TlBiS2 (R-3m): calculated and measured properties

### Lattice constant a
| source | value | notes |
|---|---|---|
| HSEsol | 4.073 Å | calculated |
| PBE0 | 4.117 Å | calculated |
| RPBE | 4.209 Å | calculated |
| DFT (PBE) | 4.156 Å | calculated |
| HSE06 hybrid DFT | 4.117 Å | calculated |
| r2SCAN meta-GGA | 4.121 Å | calculated |
| rev-vdW-DF2 | 4.125 Å | calculated |
| DFT (PBEsol) | 4.084 Å | calculated |
| revTPSS | 4.103 Å | calculated |
| r²SCAN-L | 4.128 Å | calculated |
| DFT-LDA | 4.052 Å | calculated |
| optB88-vdW | 4.147 Å | calculated |
| r²SCAN+rVV10 | 4.095 Å | calculated |
| vdW-DF-cx | 4.09 Å | calculated |
| lab | 4.104 Å | 295 K, diffraction |
| lab | 4.104 Å | X-ray diffraction |
| lab | 4.15 Å | rhombohedral |

### Bulk modulus
| source | value | notes |
|---|---|---|
| DFT (PBEsol) | 47.63 GPa | calculated |
| r²SCAN+rVV10 | 49 GPa | calculated |
| r2SCAN meta-GGA | 46 GPa | calculated |
| PET-OMAD-S (machine-learned potential) | 43.01 GPa | calculated |
| lab | 37.65 GPa | powder, equation of state under pressure |
| lab | 37.6 GPa | - |

### Lattice thermal conductivity at 300 K
| source | value | notes |
|---|---|---|
| r2SCAN meta-GGA | 0.991 W/(m K) | calculated |
| DFT (PBEsol) | 1.237 W/(m K) | calculated |
| r²SCAN+rVV10 | 1.2 W/(m K) | calculated |
| PET-MAD-S 1.6 (machine-learned potential) | 1.035 W/(m K) | calculated |
| lab | 0.875 W/(m K) | thermal conductivity, 300 K |